Calculated properties

Calculations on ordered Hf0.75Zr0.25N [I4/mmm] with PBE yield an atomic volume of 12 Å3/atom.
Calculations on In2GaAs3 [Cmcm] (under an applied pressure of 6 GPa) with PBE yield an atomic volume of 21 Å3/atom.
Calculations on Ni3Co2Ru3 [P-4m2] with PET-OMat-S (machine-learned potential) yield an elastic modulus C44 of 142.8 GPa, a Poisson's ratio νH in the Hill approximation of 0.289, a polycrystalline longitudinal elastic wave velocity vl of 5.751 km/s, a transverse wave speed cT in a polycrystalline solid of 3.132 km/s and an elastic-constant Debye temperature TD of 454.6 K.
With PBE, we obtain for PbSi5 [P2/m] an E_form of 0.2 eV atom⁻¹.
Calculations on Ta2WN3 [P-6m2] with rSCAN yield a density of states N(E) averaged over approximately EF ± 0.2 eV of 0.361 states/eV per atom.
Calculations on Mg2Ag2CO [R3m] with MACE-MPA-0 (machine-learned potential) yield an E_form of -0.1 eV atom⁻¹.
With PBEsol, we obtain for ordered HgS0.5Se0.5 [P3m1] a lowest zone-center optical phonon frequency (negative if imaginary) of 21.93 cm-1.
Calculations on α-pentatantalum trisilicide ((110) biaxial strain, ε = +1%) with r2SCAN yield a density of states N(E) averaged over approximately EF ± 0.4 eV of 0.346 states/eV per atom, an energy difference ΔE with respect to the unstrained lattice of 4.225 meV atom⁻¹ and a direction-averaged in-plane stress σip (positive for tension) of 4.239 GPa.
With PET-OMAD-S (machine-learned potential), we obtain for η2-CuAl (uniaxial strain ∥ [100]: +1.6%) an atomic volume of 14 Å3/atom. In experiments on unstrained CuAl (C2/m), the volume is 14.03 Å³/atom (diffraction).
With PBE+D3(BJ), we obtain for GaInSSe [P3m1] ((0001) biaxial strain, ε = +3%) a strain along the (0001) plane normal of -2.301 %.
Calculations on RuZr2HfN2 [Amm2] with PBEsol yield an E_form of -1.0 eV atom⁻¹.
With r2SCAN, we obtain for ordered AlP0.5As0.5 [P3m1] (+2% equibiaxial strain in (0001), other strain components zero) a calculated band gap Eg of 1.8 eV.
With LDA, we obtain for PdCrO2 [C2/m] (-3% uniaxial strain along [010]) a net magnetization of 0.0 μ_B/atom.
With revPBE, we obtain for PbInNb6 [Pm-3] ((001) biaxial strain, ε = +3%) a density of states N(E) averaged over approximately EF ± 0.2 eV of 1.317 states/eV per atom.
With r2SCAN, we obtain for Nb2CIn MAX phase [P6_3/mmc] an atomic volume of 16 Å3/atom.
With HSE06, we obtain for FeY2NaO6 [R-3] a net magnetization of 0.3 μ_B/atom.
With vdW-DF, we obtain for WSnSeTe3 [P3m1] (on the lattice of WReSeTe3) a calculated band gap Eg of 0.0 eV.
With MACE-MPA-0 (machine-learned potential), we obtain for SrAl2ZrO6 [R32] (remark: without LO-TO splitting) a highest-frequency Γ mode without LO–TO splitting of 766 cm-1.
Calculations on columbium carbide [P-6m2] (using the WC cell parameters) with PBE+rVV10L yield a density of states N(E) averaged over approximately EF ± 0.2 eV of 0.685 states/eV per atom and an average Fermi velocity of 4.307 10⁵ m/s.
With PBE, we obtain for chalcopyrite copper aluminum selenide (+3% equibiaxial strain in (001), other strain components zero) an energy difference ΔE with respect to the unstrained lattice of 15.13 meV atom⁻¹ and a direction-averaged in-plane stress σip (positive for tension) of 3.607 GPa.
With Stillinger-Weber (force field), we obtain for CdZn4SSe4 [R3m] (+0.75% uniaxial strain along [0001]) an atomic volume of 23 Å3/atom.
Calculations on a nanosheet of ordered Mg0.5Cd0.5Cl2 (in-plane uniaxial ε = -1%, ⊥ shortest lattice translation) with PBEsol yield an energy difference ΔE with respect to the unstrained lattice of 0.437 meV atom⁻¹ and a uniaxial stress as force per unit width (positive for tension) of -0.331 N/m.
Calculations on AlGaSc2Se6 [R3] with MACE-MPA-0 (machine-learned potential) yield a VRH shear modulus G of 26.61 GPa, a VRH Young's modulus of 67.21 GPa, an elastic modulus C11 of 94.45 GPa, an elastic modulus C12 of 34.63 GPa, an elastic modulus C13 of 23.92 GPa and an elastic modulus C33 of 75.92 GPa.
Calculations on Pb3Ge5 [Pmm2] with r2SCAN yield a ρ of 6.956 g/cm^3, a mean NN distance of 2.605 angstrom, a lattice parameter along the a axis of 4.365 angstrom, a cell length b of 8.543 angstrom, a unit-cell parameter c of 6.305 angstrom and a mean bond length between the Pb site and its 4 nearest neighbours of 2.789 angstrom.